formula, space group, system, theory, remark, result, observed
A15 V3Pb, Pm-3n, -, PET-OMAD-S (machine-learned potential), -, cell volume per atom 15.2 A^3/atom, volume = 15.04 Å³/atom (diffraction)
Mg2ZnO3, I4/mmm, +1.6% biaxial strain parallel to (001), GLLB-SC, -, hole eff. mass (directional harmonic avg.) 0.995 m₀, -
IrMoO5, Amm2, -0.8% biaxial strain parallel to (001), PET-OMat-S (machine-learned potential), -, cell volume per atom 13.2 A^3/atom, -
La2Ti2O7, Cmc21, +2.4% shear strain between [010] and [100], LDA, -, effective mass of electrons 1.48 m₀, -
CsO, Immm, at 1 GPa, PBE, -, cell volume per atom 26.4 A^3/atom, CsO (Immm) at ambient pressure: volume = 26.11 Å³/atom (diffraction)
V2S5, P2/m, at 1.5 gigapascals, PET-OMat-S (machine-learned potential), -, cell volume per atom 21.6 A^3/atom, -
ZnGeN2, R3m, -, PET-OMat-S (machine-learned potential), -, cell volume per atom 11.9 A^3/atom, ZnGeN2 (Pna21): volume = 11.40 Å³/atom (diffraction)
MgCuZn2O4, P3m1, -, WC, -, average DOS within approximately ±0.2 eV of the Fermi level 0.405 states/eV per atom; electron spin polarization in an energy window around E_F -40.73 %; largest on-site spin moment 0.254 μB, -
InGaSe3, C2/m, fixed InGaS3 cell, PBEsol, -, nearest-neighbor distance averaged over all atoms 2.488 angstrom; average distance from the Se site to the atoms in its nearest-neighbour shell 2.524 angstrom, -
PbGe5C2, P3m1, -, PBEsol, -, lattice constant a 3.283 angstrom; cell length c 15.05 angstrom; crystallographic density D_x 7.026 g/cc; nearest-neighbor distance averaged over all atoms 2.241 angstrom; minimum distance from Pb to its nearest neighbors 2.941 angstrom; longest center-to-vertex distance in the Pb coordination polyhedron 3.290 angstrom, -
SnBi2Te4, -, two-dimensional structure, HSE06@PBE, -, conduction band minimum below the vacuum level 4.11 eV, -
MgLu2O4, I4/mmm, -, PBEsol, -, crystallographic density D_x 9.102 g/cc; nearest-neighbor distance averaged over all atoms 1.996 angstrom; lattice constant a 3.731 angstrom; cell length c 11.49 angstrom; average distance from the Lu site to the atoms in its nearest-neighbour shell 2.097 angstrom, -
GeSi2O6, C2, -, r2SCAN, -, calculated electronic band gap 5.58 eV, -
ScSbSe2Te, -, two-dimensional structure, PW91, doubtful, conduction band minimum below the vacuum level 4.18 eV, -
Gd2EuO3, Imm2, "+4.5% strain along [100], no Poisson relaxation", PBE, -, nearest-neighbor distance averaged over all atoms 2.327 angstrom; minimum distance from Gd to its nearest neighbors 2.283 angstrom; longest center-to-vertex distance in the Gd coordination polyhedron 2.364 angstrom, -
rutile (TiO2), -, -1% biaxial strain parallel to (001), PBEsol, doubtful, effective mass of electrons 0.83 m₀, "unstrained TiO2 (anatase, I41/amd): electron mass = 1 m_e (smallest effective mass, slightly oxygen-deficient)"
Nb4TaN5, P-6m2, +1% uniaxial strain along [0001], PET-OMAD-S (machine-learned potential), -, E_strained − E_unstrained 2.209 meV atom⁻¹; tension-positive uniaxial stress 6.336 GPa, -
W2GeSi3, Amm2, -, PBEsol, "doubtful: the k-mesh, or the interpolation on it, may be too coarse", average DOS within approximately ±0.2 eV of the Fermi level 0.126 states/eV per atom, -
HfTa2C3, I4/mmm, uniaxially strained by -0.8% along [100], PBEsol, -, average DOS within approximately ±0.2 eV of the Fermi level 0.286 states/eV per atom; E_strained − E_unstrained 1.061 meV atom⁻¹; tension-positive uniaxial stress -3.924 GPa, -
Pd3Nb2Se8, Pbam, uniaxially strained by -2.4% along [100], PBEsol, -, lattice constant a 10.47 angstrom; unit cell dimension b 15.14 angstrom; cell length c 3.550 angstrom; crystallographic density D_x 6.710 g/cc; nearest-neighbor distance averaged over all atoms 2.467 angstrom; minimum distance from Se to its nearest neighbors 2.419 angstrom, -
SiC, P63/mmc, -, PBEsol, -, cell volume per atom 8.3 A^3/atom, "SiC (51-layer polytype, R3m): volume = 10.34 Å³/atom (diffraction)"
TaVSi4, P2, -, PBE, -, "calculated k-mesh bandgap (can be wider than the actual bandgap, values under 0.1 eV given as 0) 0.00 eV", -
Mg2SnSiN4, I-4, -, PBE, -, lattice constant a 4.738 angstrom; cell length c 8.889 angstrom; crystallographic density D_x 4.184 g/cc; nearest-neighbor distance averaged over all atoms 1.897 angstrom; minimum distance from Si to its nearest neighbors 1.775 angstrom; longest center-to-vertex distance in the Si coordination polyhedron 1.775 angstrom, -
Er2MnSi2, C2/m, -, PBE, -, cell volume per atom 19.1 A^3/atom, -